DFT results

- rock-salt NaBr [Fm-3m]: PET-MAD-S 1.6 (machine-learned potential) θD from the mean sound velocity 227.7 K [experimental value: Debye temperature 225 K (from elastic constants at 4.2 K)]